In the lab, Sr2MnMoO6 (P21/c) shows a volume of 12.81 Å³/atom (diffraction). With r²SCAN+U, we obtain for Sr2MnMoO6 (space group P1) a volume of 12.6 Å³ per atom.

With r²SCAN, we obtain for MgSn2Sr (space group P4/mmm, #123) a volume of 27.6 Å³ per atom.

As measured, CoCrO4 (Cmcm) has a volume of 11.92 Å³/atom (diffraction). With r²SCAN+U, we obtain for cobalt(II) chromate (CoCrO4) (space group I4_1md, #109) a volume of 9.0 Å³ per atom.

Calculations on GeSe2Th3 (space group Immm, #71) with r²SCAN+rVV10 yield a volume of 26.7 Å³ per atom.

With r²SCAN+U, we obtain for LiGaCrO4 (space group C2/c) a volume of 9.9 Å³ per atom.

Calculations on In6SnBr8 (space group R-3) with r²SCAN+rVV10 yield a volume of 34.8 Å³ per atom.

With r²SCAN, we obtain for Mg9Sc2Sr (space group R-3m, #166) a volume of 25.4 Å³ per atom.

With r²SCAN, we obtain for Cu2Ge2Pr (space group I4/mmm, #139) a volume of 17.7 Å³ per atom.

With r²SCAN, we obtain for Ca2Au4Ga3Ge (space group P-4m2) a volume of 20.4 Å³ per atom.

With r²SCAN+rVV10, we obtain for Rb2Li2TiSe4 (space group P42/mcm) a volume of 27.7 Å³ per atom.

Calculations on N3NpPu (space group C2/m, #12) with r²SCAN yield a volume of 15.3 Å³ per atom.

With r²SCAN, we obtain for Ca6Ga5 (space group Immm, #71) a volume of 26.4 Å³ per atom.